Computed values

At the PET-MAD-S 1.6 (machine-learned potential) level, tetragonal YC2 (I4/mmm) (+3.6% shear strain between [100] and [001]) shows an energy relative to the unstrained cell of 0.632 meV/atom and a shear stress of 0.454 GPa.
At the PBEsol level, AuNiP (P4/nmm, no. 129) shows a volume of 14.0 Å³ per atom.
At the TASK level, AuSb3O6 (P2/m, no. 10) (under an applied pressure of 15 GPa) shows a hole mass (harmonic mean over directions) of 1.785 m_e.
At the HLE17 level, Ir3Co4Rh (P4mm, no. 99) shows a density of states within about 0.2 eV of the Fermi level of 1.173 states/eV per atom, a spin polarisation near the Fermi level of -39.24 % and a largest spin moment on one atom of 2.002 μB.
At the PBEsol level, ZnGaSnBi3 (Imm2, no. 44) (applied [001]–[100] shear of +2.25%) shows a density of states within about 0.2 eV of the Fermi level of 0.148 states/eV per atom, an energy relative to the unstrained cell of 1.180 meV/atom and a shear stress of 0.502 GPa.
Measurements on unstrained Sn (I41/amd) find a volume of 27.05 Å³/atom (diffraction). According to r²SCAN, tin (Cmcm, no. 63) (under biaxial strain of +3% in the (001) plane) has a volume of 39.7 Å³ per atom.
At the PET-OMat-S (machine-learned potential) level, Y5CuIn4 (P4/mmm, no. 123) shows a lowest optical phonon at the zone centre (negative if imaginary) of 39.32 cm⁻¹.
At the HSE03 level, Al2TeO6 (P-31m) (-3% biaxial strain in the (11-20) plane) shows a computed band gap of 3.92 eV.
According to LDA, Zr3Co4Ge4 (Immm, no. 71) has a computed band gap of 0.00 eV.
At the MGGAC level, Cu3NbSeTe3 (R3m) shows a hole mass (harmonic mean over directions) of 0.421 m_e.
Measurements on ZrO2 (Fm-3m) find a volume of 10.99 Å³/atom (diffraction). At the HSE06 level, cubic zirconia shows a volume of 10.9 Å³ per atom.
According to r2SCAN+rVV10, Sn2Zn2TeSSe2 (P3m1, no. 156) (under an applied pressure of 6 GPa) has a lattice constant a of 3.845 Å, a lattice constant c of 14.99 Å, a density of 5.932 g/cm³, a mean distance to the nearest neighbour of 2.506 Å, a shortest distance from Se to its first shell of neighbours of 2.654 Å and a longest distance from Se to its first shell of neighbours of 2.666 Å.